Calculated properties

LuBi2O4F (space group I-4m2, tetragonal) by hybrid DFT (HSE06) -> net magnetic moment 0.00 μB/atom
NbGaAl2 (space group I-4m2, tetragonal) by DFT (r2SCAN) -> density 5.76 g/cm³, cohesive energy 4.55 eV/atom, states at Fermi level 0.14 per eV per atom
Mo2Mn4InAl (space group R-3m) by DFT (r2SCAN) -> volume 15.3 Å³/atom
YNi2Si2 (space group I4/mmm) by r2SCAN+rVV10 -> density 5.94 g/cm³, cohesive energy 5.64 eV/atom, states at Fermi level 0.584 per eV per atom
sodium periodate (space group P2/c, monoclinic) by DFT (r2SCAN) -> theoretical band gap 1.97 eV
Ac3O4(N3) (space group R-3m, rhombohedral) by r2SCANh -> volume 19.0 Å³/atom
BaTe (space group F-43m) by DFT (r2SCAN) -> theoretical least direct gap 3.20 eV
PdPt2RhO6 (space group Cmmm, orthorhombic) by DFT (r2SCAN) -> volume 11.4 Å³/atom
calcium imide (space group Cmcm, orthorhombic) by DFT (PBE) -> volume 13.2 Å³/atom
ordered LiSr0.5Ca0.5F3 (space group P2_1/m, monoclinic) by hybrid DFT (HSE06) -> theoretical band gap 10.10 eV
CsFeO(SO4) (space group P2_1, monoclinic) by DFT (r2SCAN) -> formation energy -1.76 eV/atom
ferroelectric sodium nitrite by AFQMC on the volume (against r2SCAN+rVV10) -> correction by AFQMC to the volume 2.5 %
ReB (space group Cmcm) by DFT (PBE) -> density 16.02 g/cm³, cohesive energy 7.12 eV/atom, states at Fermi level 0.49 per eV per atom
TmNi4In (space group F-43m), pair: In Tm by PET-OMat, in a cluster expansion on structures that the potential relaxed and DFT didn't -> disordering temperature by a learned potential's cluster expansion 3140 K, temperature of full disorder by a learned potential's cluster expansion 3399 K, share of antisites at 1000 K by a learned potential's cluster expansion 0.0 %, ordering energy by a learned potential's cluster expansion 63 meV per atom
Ba2Bi2O2Se3 (space group C2/m) by DFT (PBE) -> net magnetic moment 0.00 μB/atom
Mn(NH3)H2 (space group C2/m, monoclinic) by r2SCAN+rVV10 -> largest atomic moment 3.43 μB, magnetisation 0.00 T, lead of parallel spins over the best other order -147 meV per magnetic atom
Ag2GeS3 (space group Cmc2_1, orthorhombic) by r2SCAN, of the electrons alone, at long wavelengths -> refractive index 2.680, birefringence 0.146
fct iron platinum by DFT (PBE) -> volume 14.0 Å³/atom; vs experiment: volume 13.80 Å³/atom (diffraction)
La4Cu4O9 (space group R3m) by DFT (r2SCAN) -> volume 17.1 Å³/atom
CuMo2Br3Cl4 (space group P2_1/m, monoclinic) by DFT (r2SCAN) -> density 3.69 g/cm³, energy above competing phases 34 meV/atom, cohesive energy 3.33 eV/atom
Cr3MoO8 (space group Cmmm, orthorhombic) by r2SCAN+U -> density 5.20 g/cm³, states at Fermi level 0.075 per eV per atom
Sr4ZnCrO4(CO3)2 (space group C2) by r2SCAN+U+rVV10 -> density 4.68 g/cm³, energy above competing phases 83 meV/atom
RbZn4AsP2 (space group P4/mmm, tetragonal) by r2SCAN+rVV10 -> net magnetic moment 0.00 μB/atom
LiBaSb (space group P-62m, hexagonal) by HSEsol -> formation energy -1.06 eV/atom